Calculated properties

zinc-blende InP (space group F-43m) / SCAN / computed min. direct gap: 0.991 eV [lab value: band gap 1.42 eV (zincblende, 0 K)]
cubic Na2S / PBE0 / computed min. direct gap: 4.213 eV
LiGaSi (space group F-43m) / DFT-HSE06 / computed min. direct gap: 1.808 eV
delafossite InCuO2 / DFT (LDA) / computed min. direct gap: 0.738 eV
TlYS2 (space group R-3m) / HSE06@PBE / computed min. direct gap: 3.307 eV
2H-MoSSe, biaxially strained by +2% in the (0001) plane, cell otherwise fixed / HSE06@PBE / computed min. direct gap: 1.808 eV
tetragonal ordered Sc0.5In0.5N (space group P4/mmm), +1.8% [001]/[110] shear strain / DFT-PBEsol / computed min. direct gap: 0.911 eV
tetragonal CdAs2 (space group I4122), biaxial ε_∥ = -1.6%, (001) plane / RPBE (remark: doubtful: the gap is so narrow that the bands may be crossed or inverted) / computed min. direct gap: 0.826 eV
marcasite-type OsP2 / B3PW91 / computed min. direct gap: 2.263 eV
trigonal Al2BP3 (space group P3m1), biaxial ε_∥ = -1.6%, (0001) plane / DFT-HSE06 / computed min. direct gap: 2.223 eV
cubic Rb2GeF6 (space group Fm-3m) / DFT-HSE06 / computed min. direct gap: 8.711 eV
cubic BAs (space group F-43m) / GFN1-xTB (tight binding) / computed min. direct gap: 3.498 eV [lab value: smallest direct gap 4.12 eV (298 K, ellipsometry)]
cubic Au2S (space group Pn-3m), biaxially strained by +2% in the (001) plane, cell otherwise fixed / PBEsol+D3 / computed min. direct gap: 2.026 eV
cubic BN, biaxial ε_∥ = -1%, (110) plane / HSE06@PBE / computed min. direct gap: 10.51 eV [lab value: BN (hexagonal layered, P63/mmc): smallest direct gap 6.36 eV (film, 300 K, photocurrent excitation spectroscopy)]
tetragonal ordered AlP0.75As0.25 (space group P-4m2), at the lattice parameters of Ga4P3As / HSE06@PBE / computed min. direct gap: 2.167 eV
trigonal AlBNP (space group P3m1), [1-100] axis strained uniaxially by -1.5% / DFT-PBEsol / computed min. direct gap: 1.170 eV